First-principles data

| formula | space group | case | theory | remark | result | measured |
|---|---|---|---|---|---|---|
| BaLaBiCl8 | C2 | - | PBEsol0 | - | computed minimum direct energy gap 5.050 eV | - |
| rhombohedral lithium zirconium molybdenum oxide Li2ZrMoO6 | #148 | - | DFT (LDA) | - | atomic volume 10.5 Å³ per atom | - |
| cubic ZrSiO4 | #216 | -1.5% (110) biaxial strain | DFT (LDA) | without LO-TO splitting | ω_max(Γ) 1076 cm^-1 | unstrained ZrSiO4 (zircon, tetragonal, I41/amd): highest zone-centre phonon 1008 cm⁻¹ (Raman spectroscopy) |
| monoclinic palladium platinum cobalt oxide PdPtCo2O4 | #12 | uniaxial strain ε = +3% along [001] | PET-OMat-S (machine-learned potential) | - | E_strain 6.687 meV per atom; uniaxial stress (tension positive) 6.686 GPa | - |
| copper nickel oxide CuNiO4 | - | atomically thin sheet, both in-plane lattice constants changed by +2% | PBE+U | - | maximum local spin moment 0.507 μ_B | - |
| tausonite (SrTiO3) | - | ε = +2.4% along [110], all other strain components zero | DFT (PBEsol) | - | hole conductivity effective mass (directional harmonic mean) 1.201 m0; E_strain 6.516 meV per atom; uniaxial stress (tension positive) 7.591 GPa | - |
| hexagonal Ti6VSiC4 | #187 | +2% (10-10) biaxial strain | SCAN | - | computed band-gap energy 0.00 eV | - |
| rhombohedral sodium chromium selenide NaCrSe2 | #166 | - | DFT (PBE) | doubtful | computed band-gap energy 0.77 eV | - |